Computed values

When Sn₆SiGe₃ [Pm, #6] is calculated with PET-OMat-S (machine-learned potential), the formation energy is 0.06 eV/atom. We ran PBEsol on neutral V_Cu in IrCoCuAl₃ [P4mm, #99] (pure-element reservoirs, 24-atom supercell) and found that its formation energy is 0.56 eV. When a neutral C vacancy in Ti4CN3 [R-3m] (32-atom cell, from the pure elements) is calculated with optB86b-vdW (remark: doubtful: it includes the strain energy of another functional's geometry), the formation energy is 1.26 eV. We ran HSE06@PBE on a two-dimensional (2D) nanosheet of Sb₂Te₃ [Pnma, #62] (2-layer-thick film) and found that its ionization energy is 4.73 eV. When Sn3PtSe8 [R-3m] is calculated with WC (remark: doubtful: it includes the strain energy of another functional's geometry), the formation energy is -0.37 eV/atom. We ran LDA on luzonite-type InGa₃P₄ (remark: doubtful: it includes the strain energy of another functional's geometry) and found that its energy of mixing from GaP and InP in the F-43m structure is 21.14 meV/atom. We ran PBEsol on Ag₂ZnSiSO₃ [Pc, #7] and found that its formation energy is -1.22 eV/atom. When a two-dimensional (2D) nanosheet of CoSe [P4/nmm, #129] (2-layer-thick film) is calculated with LDA, the computed band gap is 0.00 eV. When the (010) surface of HfO2 [P21212] (5.1 Å film) is calculated with LDA, the ionization energy is 5.21 eV. When Hg_Zn in B2 YZn (substituted fraction x = 1/16) is calculated with PBEsol, the density of states within about 0.4 eV of the Fermi level is 0.901 states/eV per atom. When Au2In2SnSb [Amm2] is calculated with SCAN (remark: doubtful: it includes the strain energy of another functional's geometry), the energy of mixing from AuInSn and AuInSb in the Amm2 structure is 9.293 meV/atom. We ran PBE on the Al₂CO (010) surface [Ima2, #46] (7.8 Å thin film) and found that its electron affinity is 3.61 eV. When BPS4 [I-4] is calculated with LDA, the volume is 17.8 Å³/atom. Experimentally, BPS4 (I222) has a volume of 22.15 Å³/atom (diffraction). When Sc₂InN₃ [C2/m, #12] is calculated with PBEsol, the shortest distance between two atoms is 2.189 Å. When the BaAgAs (11-20) surface [P6₃/mmc, #194] (4.6 Å thin film) is calculated with WC, the ionization energy is 3.17 eV. When the Al₂B₃P₅ (010) surface [Cm, #8] (5.1 Å thin film) is calculated with PBEsol, the surface energy is 1.16 J/m2. When SnSi5C6 [Cm] is calculated with GFN1-xTB (tight binding), the hole mass (harmonic mean over directions) is 0.898 m_e. We ran PBEsol+D3(BJ) on MgZnSi₂O₆ [R3, #146] (remark: doubtful: it includes the strain energy of another functional's geometry) and found that its formation energy is -2.57 eV/atom. When Sc_Bi in LuBiAl₂O₆ [R3, #146] (substituted fraction x = 1/4) is calculated with r2SCAN, the substitution energy is -6.08 eV. When Te_Cl in β-CsCl (substituted fraction x = 1/16) is calculated with revPBE+D3(BJ) (remark: doubtful: it includes the strain energy of another functional's geometry), the substitution energy is 4.02 eV. We ran PBE+D3 on the (110) surface plane of stishovite (SiO₂) [P4₂/mnm, #136] (5.9 Å thin film) and found that its computed smallest direct gap is 4.206 eV. Experimentally, bulk SiO2 (P42/mnm) has an optical gap of 8.75 eV (single crystal, 290 K, optical absorption threshold). When a two-dimensional (2D) nanosheet of α-GeSe [Pnma, #62] (2-layer-thick film) is calculated with HSE06@PBE, the computed smallest direct gap is 1.460 eV. Experimentally, GeSe (Pnma) has a smallest direct gap of 1.52 eV (nanostructure, 4 layers, diffuse reflectance). We ran PBEsol on In_Al (4-fold site) in LaAuAl₃ [I4mm, #107] (substituted fraction x = 1/15) and found that its density of states within about 0.4 eV of the Fermi level is 0.297 states/eV per atom. We ran LDA on Bi_Cd in CdTe (substituted fraction x = 1/16) and found that its lattice constant a is 6.476 Å, its mean distance from the doped site to its 4 nearest neighbours is 3.025 Å and its change in volume per atom is 2.510 %.